r2SCAN gives ZrTiMoN3 (I4mm) a volume per atom of 10.7 Å^3/atom. PBEsol predicts that monoclinic Zr6CN5 (C2/m, monoclinic) has a volume per atom of 12.0 Å^3/atom. r2SCAN predicts that Mg2Hg2S3Te (R3m) has a volume per atom of 26.9 Å^3/atom. PBEsol gives monoclinic SnSi3C2Ge2 (Cm, monoclinic) (under 3 GPa pressure) a volume per atom of 15.5 Å^3/atom. PET-MAD-S 1.6 (machine-learned potential) predicts that tetragonal SrLiSeF (P4/nmm, tetragonal) has a volume per atom of 19.2 Å^3/atom. r²SCAN+D3(BJ) gives trigonal HfZr2Se6 (hafnium zirconium selenide) (P-31c, trigonal) (ε_biax = +1% in the (0001) plane) a volume per atom of 25.8 Å^3/atom. In the lab, C2H6Zn (P21/c) at ambient pressure shows a volume of 10.61 Å³/atom (150 K, diffraction). r²SCAN+D3(BJ) gives C2H6Zn (P21/c) (at 1 GPa) a volume per atom of 8.5 Å^3/atom. r2SCAN gives orthorhombic Hg8SeTe7 (Pmm2, orthorhombic) (ε_biax = +2.4% in the (001) plane) a volume per atom of 35.2 Å^3/atom. PBEsol gives tetragonal Nb-W-Mo compound Nb5WMo4 (P4/mmm, tetragonal) a volume per atom of 16.3 Å^3/atom. LDA+U gives RbUF6 (R-3) a volume per atom of 15.4 Å^3/atom. PBEsol predicts that Mg7CuO8 (R-3m) (at 15 GPa) has a volume per atom of 8.6 Å^3/atom. PBEsol predicts that orthorhombic BeMg2SSe2 (Imm2, orthorhombic) has a volume per atom of 21.6 Å^3/atom. PBEsol predicts that rhombohedral CuIn4MnSe8 (copper indium manganese selenide) (R3m, rhombohedral) has a volume per atom of 24.0 Å^3/atom. PBEsol predicts that orthorhombic Ga2SeTe2 (Imm2, orthorhombic) (+1.5% axial strain in the [100] direction) has a volume per atom of 29.1 Å^3/atom. PBEsol predicts that hexagonal Y-Ru-Hg compound YRu2Hg3 (P6/mmm, hexagonal) has a volume per atom of 20.1 Å^3/atom. r2SCAN predicts that Sr2Cu2Al (R-3m) (-1.2% biaxial strain in the (0001) plane) has a volume per atom of 28.6 Å^3/atom.